[the study of a defect in HSE06 (with r2SCAN+rVV10's lattice and size correction)] P4O3S6 (P2_1/m, #11), Po_P: EC − ED (HSE06) = 2.45 eV, HSE06 acceptor ionisation energy of the defect, measured from the top of the valence band = 2.65 eV, min(ET − EV, EC − ET) for the deepest defect level in HSE06 = 1.74 eV
[r2SCAN meta-GGA] WCu63 (Fm-3m): heat of formation = 0.04 eV per atom
[r2SCAN meta-GGA] PbErCuSe3 (Pnma): atomic volume = 23.9 Å^3/atom
[DFT-LDA] C40 niobium disilicide (P6_222, #180): K0 = 193 GPa; vs measured: bulk modulus 191.5 GPa (single crystal, resonant ultrasound spectroscopy)
[r2SCAN meta-GGA] magnesiochromite (magnesium chromite): net magnetic moment μ = 0.00 μB per atom
[r2SCAN meta-GGA] Tm2Rh3Al9 (Cmcm, #63): crystallographic density Dx = 6.48 g cm⁻³, energy relative to competing phases = -99 meV per atom, density of states at the Fermi level = 0.32 per eV per atom
[r2SCAN meta-GGA] TiVRe2 (Fm-3m, #225): crystallographic density Dx = 13.66 g cm⁻³, energy relative to competing phases = 11 meV per atom, cohesive energy (E_coh) = 6.56 eV per atom, density of states at the Fermi level = 0.50 per eV per atom
[r2SCAN meta-GGA] GdPdZn (P-62m, #189) (remark: the magnetic order is undecided): largest local moment = 7.12 μ_B, magnetization = 0.00 T, Fermi-level spin polarization magnitude = 0.00 %, ferromagnetic stabilization energy relative to the lowest competing magnetic order = -1 meV per magnetic atom